DFT results

Q: What does r²SCAN give for K2NiF4 in I4/mmm, No. 139?
A: The largest spin moment on one atom is 1.724 μB.
Experimentally, it has an ordered moment of 2 μB (K2NiF4 type, for Ni).

Q: What does GGA-PBEsol give for ScLa2FeO6 in R-3, No. 148 (remark: not the ground state; doubtful)?
A: The largest spin moment on one atom is 3.759 μB.

Q: What does r²SCAN give for a neutral O vacancy (site 4 of 5) in a sheet of Nb2O5 (28-atom cell)?
A: The largest spin moment on one atom is 0.786 μB.

Task: estimate the DFT-LDA result for rhombohedral CrCl3.
Answer: largest spin moment on one atom 2.693 μB
Experiment gives CrCl3 (R-3) an ordered moment of 2.86 μB (single crystal, for Cr, 5.5 K, single-crystal neutron diffraction).

Q: What does GGA-PBE give for the (110) surface plane of beta-Mn2V2O7 (5.1 Å thin film)?
A: The largest spin moment on one atom is 3.904 μB.

Task: estimate the DFT-LDA result for O3-type NaCrS2.
Answer: largest spin moment on one atom 2.874 μB
When NaCrS2 (R-3m) is measured, the ordered moment is 3 μB (O3-type layered, rhombohedral, for Cr, quoted experimental value).

Task: estimate the GGA-PBEsol result for a (110) surface slab of NbRh (about 8 Å thick, with cobalt in place of the outermost rhodium) (remark: doubtful).
Answer: largest spin moment on one atom 0.742 μB

Q: What does GGA-PBE give for a V_O^× center (next to 1 Nb) in ScNbO4 in P21, No. 4 (cell size N_atoms = 24) (remark: doubtful)?
A: The largest spin moment on one atom is 0.593 μB.